Simulation summary

Within r²SCAN, cubic WRe<sub>2</sub>Al [Fm-3m] is found to have an average volume per atom of 14.8 Å³/atom. Experimentally, POBr3 (Pnma) has a volume of 29.13 Å³/atom (diffraction). rhombohedral phosphoryl tribromide [R3m] was studied in r²SCAN+rVV10, where its average volume per atom equals 30.3 Å³/atom. In the lab, Ba3Ta2S8 (P2/m) shows a volume of 25.06 Å³/atom (diffraction). monoclinic Ba<sub>3</sub>Ta<sub>2</sub>S<sub>8</sub> [P2/m] was studied in r²SCAN+rVV10, where its average volume per atom equals 25.1 Å³/atom. Within r²SCAN, LiVO3 [R-3c] is found to have an average volume per atom of 9.1 Å³/atom. chalcopyrite CaGeN<sub>2</sub> was studied in r²SCAN, where its average volume per atom equals 13.2 Å³/atom. monoclinic In<sub>2</sub>Se<sub>2</sub>S [Cc] was studied in r²SCAN+rVV10, where its average volume per atom equals 28.1 Å³/atom. Within r²SCAN, monoclinic BiAuO<sub>2</sub> [C2/m] is found to have an average volume per atom of 17.7 Å³/atom. orthorhombic Cs<sub>2</sub>MnGeCl<sub>6</sub> [Amm2] was studied in HSE06+D3, where its average volume per atom equals 27.9 Å³/atom. Within PBEsol, CaCuAl [P-6m2] is found to have an average volume per atom of 20.6 Å³/atom. Within r²SCAN+D4, tetragonal LaAsTe<sub>4</sub> [P4mm] (treated as non-magnetic) is found to have an average volume per atom of 30.8 Å³/atom. tetragonal LiMg<sub>2</sub>In [P4/mmm] was studied in r²SCAN, where its average volume per atom equals 21.1 Å³/atom. Sc3Be8Si2P6 [P-3m1] was studied in r²SCAN, where its average volume per atom equals 15.1 Å³/atom. trigonal Sr<sub>2</sub>LaN<sub>2</sub>Cl [P-3m1] was studied in r²SCAN, where its average volume per atom equals 21.4 Å³/atom. Ca2ZnP2 [Ibam] was studied in r²SCAN, where its average volume per atom equals 21.9 Å³/atom. Within r²SCAN+rVV10, CaNiSi2 [Cmcm] is found to have an average volume per atom of 16.5 Å³/atom. Within r²SCAN+rVV10, trigonal Mg<sub>2</sub>Ga<sub>2</sub>Se<sub>5</sub> [P-3m1] is found to have an average volume per atom of 23.2 Å³/atom. monoclinic UTiV<sub>2</sub>O<sub>10</sub> [C2/c] was studied in r²SCAN, where its average volume per atom equals 12.3 Å³/atom. orthorhombic TlMgVO<sub>4</sub> [Pnma] was studied in r²SCAN+rVV10, where its average volume per atom equals 13.8 Å³/atom. Within PBEsol, tetragonal LiScSiAs [P4/nmm] is found to have an average volume per atom of 16.5 Å³/atom. orthorhombic LaSeBr [Pnma] was studied in r²SCAN+rVV10, where its average volume per atom equals 28.2 Å³/atom. Within r²SCAN, trigonal Mg<sub>3</sub>CdTa<sub>2</sub>O<sub>9</sub> [P3c1] is found to have an average volume per atom of 11.3 Å³/atom. tetragonal Ac<sub>2</sub>IrTl<sub>4</sub>In<sub>4</sub> [P4/mmm] was studied in r²SCAN, where its average volume per atom equals 28.2 Å³/atom. tetragonal Sr<sub>2</sub>Mg<sub>2</sub>Sb<sub>3</sub>As [P4mm] was studied in r²SCAN, where its average volume per atom equals 28.7 Å³/atom. monoclinic TbTl<sub>9</sub> [P2/m] was studied in r²SCAN, where its average volume per atom equals 29.5 Å³/atom.